We ran PBEsol on Ni3AuO in Pm-3m, cubic and found that its electronic density of states near the Fermi level (within about 0.2 eV) is 1.117 states/eV per atom, its Hill shear modulus is 54.34 GPa, its E_Hill is 150.1 GPa, its elastic stiffness constant C11 is 308.4 GPa, its elastic stiffness constant C12 is 160.9 GPa and its elastic stiffness constant C44 is 44.22 GPa.
We ran vdW-DF on Y2ScIrGa3Sn2 in Amm2, orthorhombic (remark: doubtful: it includes the strain energy of another functional's geometry) and found that its formation energy is -0.61 eV per atom.
When C6H14AuN4O12 in P-1, triclinic is calculated with r²SCAN+D3(BJ), the mass per unit volume is 2.629 g cm⁻³, the mean nearest-neighbour distance is 1.118 angstrom, the lattice constant a is 5.211 angstrom, the cell parameter along the b axis is 6.710 angstrom, the lattice parameter c is 10.40 angstrom and the Au-site bond length averaged over the 4 nearest neighbours is 2.169 angstrom.
We ran LDA on Se in R-3m, rhombohedral (at 8 GPa) and found that its volume is 19.3 Å^3/atom. Experimentally, Se (P21/c) at ambient pressure has a volume of 28.47 Å³/atom (173 K, diffraction).
When OsPt6Ni in P4/mmm is calculated with LDA, the net magnetization is 0.05 μB per atom.
When CrCo7 in P4/mmm, tetragonal ((001) plane strained biaxially by +1.5%) is calculated with TASK, the electronic density of states near the Fermi level (within about 0.2 eV) is 1.019 states/eV per atom, the spin polarisation near the Fermi level is -25.68 % and the maximum site-projected spin moment is 2.679 μB.
We ran LAK on AgC2N3 in Cmcm, orthorhombic (under uniaxial strain of -1% in the [001] direction) (remark: doubtful) and found that its direction-averaged hole mass mh (harmonic mean) is 1.115 m₀.
We ran HSE06 on Co2Pd2Ni3 in Cm, monoclinic (remark: doubtful: the cell isn't fully relaxed) and found that its electronic density of states near the Fermi level (within about 0.2 eV) is 0.324 states/eV per atom, its spin polarisation near the Fermi level is -23.24 % and its maximum site-projected spin moment is 2.406 μB.